AgS in F-43m by DFT (LDA) -> volume 21.1 Å³ per atom
GeSi5N8 in Pm, +2% biaxial strain in the (001) plane by MACE-MPA-0+D3(BJ) (machine-learned potential) -> volume 11.0 Å³ per atom
Bi2Y in Cmce by DFT-PBE -> volume 30.8 Å³ per atom
NiP2TiSe6 in C2 by rev-vdW-DF2 -> volume 22.7 Å³ per atom
YLaO3 in P3m1, (10-10) plane strained biaxially by +1.5% by WC -> volume 14.9 Å³ per atom
FeSc6Sb2 in P-62m, (0001) plane strained biaxially by -3% by DFT-PBEsol -> volume 20.5 Å³ per atom; vs expt.: unstrained FeSc6Sb2 (P-62m): volume 21.81 Å³/atom (diffraction)
Ag2BiAsS4 in C2/m by PET-OMat-S+D3(BJ) (machine-learned potential) -> volume 19.9 Å³ per atom
Cu2La in P6/mmm, 3 GPa by DFT-PBEsol -> volume 19.0 Å³ per atom; vs expt.: Cu2La (P6/mmm) at ambient pressure: volume 20.81 Å³/atom (diffraction)